First-principles data

| compound | space group | system | method | remark | result | measured |
|---|---|---|---|---|---|---|
| MgCdTe2 | Cm | Zn substituting for Cd (site 1 of 2), 1 in 12 | HSE | - | cell length a 15.24 Å; unit-cell edge length b 4.599 Å; unit cell dimension c 7.943 Å; average distance from the dopant site to its 4 nearest neighbors 2.691 Å; ΔV_atom/V_atom -0.801 % | - |
| Ga2Al2AsSb3 | Cm | neutral Al on the Ga site (Al_Ga) (site 4 of 4), 48-atom simulation cell, with respect to the elemental phases | GGA-PBEsol | doubtful: it relaxed to a cell whose proportions differ from the given one's by over 8% | E_f 0.01 eV | - |
| Sb4SSeTe4 | - | neutral Te vacancy (V_Te) (site 1 of 4) in a sheet, cell size N_atoms = 20 | revTPSS | doubtful | ionization potential 4.47 eV | - |
| Fe3Pt4Ni2 | C2/m | - | EAM (force field) | - | lowest zone-center optical phonon frequency (negative if imaginary) 56.71 cm-1 | - |
| sillimanite (Al2SiO5) | - | Cr substituting for Al (Cr_Al) (6-fold site), 1 in every 8 substituted | GGA-PBEsol | - | substitution energy E_sub 3.07 eV | - |
| MgZnSe2 | Pmc21 | (010) surface plane, t_film = 14.2 Å | HSEsol | - | computed direct gap E_g,dir 2.972 eV | - |
| FeBi2SnO6 | P21/c | (010) surface plane, t_film = 9.0 Å | HSE | - | ⟨d_NN⟩ 2.041 Å; separation of the film's two opposite outermost atomic planes 8.080 Å; min. internuclear distance 1.943 Å | - |
| Mn4Pt2CuAg | C222 | - | HSE | not the ground state | ν_H 0.338; polycrystalline longitudinal elastic wave velocity v_l 4.133 km/s; v_t (polycrystal) 2.046 km/s; θ_D^el 273.2 K | - |
| YGe3 | Cmcm | (110) surface, 7.8 Å film | MACE-MPA-0 (machine-learned potential) | - | E_surf 1.06 J/m^2 | - |
| wurtz-stannite MgCu2SiS4 | - | Sc substituting for Cu (Sc_Cu), 1 in every 8 substituted | GGA-PBEsol | doubtful: the moment doesn't fit the electron count, so bands are partly filled on this k-mesh | net spin magnetic moment per cell 1.638 μB; largest atomic spin magnetic moment 0.512 μB | - |
| SrAg2Te2 | I4/mmm | Se substituting for Te, 1 in 18 | GGA-PBEsol | - | substitution energy E_sub -0.29 eV | - |
| In3AlSb4 | P-1 | neutral Sb vacancy (V_Sb) (next to 2 Al and 4 In), cell size N_atoms = 32 | r²SCAN | - | average DOS within approximately ±0.4 eV of the Fermi level 0.469 states/eV per atom | - |
| IrPt2Ni3Al6 | P4mm | - | r2SCAN+rVV10 | - | average DOS within approximately ±0.4 eV of the Fermi level 0.377 states/eV per atom | - |
| double perovskite Ba2ScSbO6 | - | Bi substituting for Sb (Bi_Sb), 1 in every 4 substituted | r²SCAN | - | cell length a 8.263 Å; average distance from the dopant site to its 6 nearest neighbors 2.077 Å; ΔV_atom/V_atom 1.535 % | - |
| titanium orthosilicate | P-421m | (100) surface plane, t_film = 8.7 Å | TM | - | ionization potential 7.66 eV | - |
| NbW4CN4 | P3m1 | - | GGA-PBEsol | - | average DOS within approximately ±0.4 eV of the Fermi level 0.376 states/eV per atom; G_VRH 195.7 GPa; modulus of elasticity (Hill average) 502.4 GPa; elastic tensor component C11 673.0 GPa; elastic tensor component C12 199.2 GPa; elastic tensor component C13 248.7 GPa | - |
| ZrP2O6F2 | - | neutral O vacancy (V_O) in a sheet, cell size N_atoms = 33 | GGA-PBEsol | doubtful | electron affinity χ 3.81 eV | - |
| Ti2TaNi2Al5 | P4/mbm | - | BEEF-vdW | - | average DOS within approximately ±0.4 eV of the Fermi level 0.632 states/eV per atom | - |
| IGZO | R3m | - | HLE16 | - | computed maximum gap around the Fermi energy 2.942 eV; computed HOMO-LUMO energy gap ΔE_HL 2.942 eV | InGaZnO4 (R-3m): band gap = 3.27 eV (powder, optical gap) |
| Zr5S2Se8 | P-1 | As substituting for S (As_S), 1 in every 4 substituted | r²SCAN | doubtful: it includes the strain energy of another functional's geometry | substitution energy E_sub 2.64 eV | - |
| Mn2CoSn | F-43m | Ti substituting for Mn (Ti_Mn) (next to 4 Mn and 4 Sn), 1 in every 16 substituted | r2SCAN+rVV10 | doubtful: it includes the strain energy of another functional's geometry | substitution energy E_sub 0.01 eV | - |
| AuSn2 | C2/c | Al substituting for Sn (Al_Sn), 1 in every 16 substituted | GGA-PBEsol | - | substitution energy E_sub 0.14 eV | - |
| LiVN2 | I-42d | neutral Li vacancy (Vac_Li), 40-atom simulation cell, with respect to the elemental phases | r²SCAN | - | E_f 4.41 eV | - |
| Cs2ClF | P4/mmm | - | GGA-PBEsol | doubtful: the cell and its end members may not have kept one structure | mixing energy relative to CsF and CsCl in the Fm-3m structure 91.71 meV per atom | - |
| NiCuC4N4 | - | neutral C vacancy (V_C) in a sheet, cell size N_atoms = 20 | r²SCAN | - | net spin magnetic moment per cell 4 μB; largest atomic spin magnetic moment 1.128 μB | - |
| Ca3SnSe4 | P4/mmm | - | GGA-PBEsol | - | volume 25.7 Å³/atom | - |
| silica | P1 | neutral interstitial B (B_i), cell size N_atoms = 24 | TM | - | net spin magnetic moment per cell 1 μB; largest atomic spin magnetic moment 0.332 μB | - |
| Sr2InAs2 | Cc | neutral In vacancy (V_In), 30-atom simulation cell, with respect to the elemental phases | HSE | doubtful: it includes the strain energy of another functional's geometry | E_f -0.52 eV | - |
| AuCu4Si | C2/m | neutral Cu on the Au site (Cu_Au), cell size N_atoms = 24 | LDA | doubtful | average DOS within approximately ±0.4 eV of the Fermi level 0.348 states/eV per atom | - |
| Ca2ZrO4 | Pbam | - | rigid-ion Morse (force field) | - | G_VRH 65.20 GPa; modulus of elasticity (Hill average) 168.3 GPa; ν_H 0.290; polycrystalline longitudinal elastic wave velocity v_l 7.313 km/s; v_t (polycrystal) 3.974 km/s; θ_D^el 554.0 K | - |
| Ca3MgPd8 | Cm | neutral Mg on the Pd site (Mg_Pd) (site 3 of 4), cell size N_atoms = 36 | rev-vdW-DF2 | - | average DOS within approximately ±0.4 eV of the Fermi level 0.499 states/eV per atom | - |
| CaLa2O2 | I4/mmm | - | LDA | without LO-TO splitting | maximum zone-center phonon frequency (no LO-TO splitting) 424 cm-1 | - |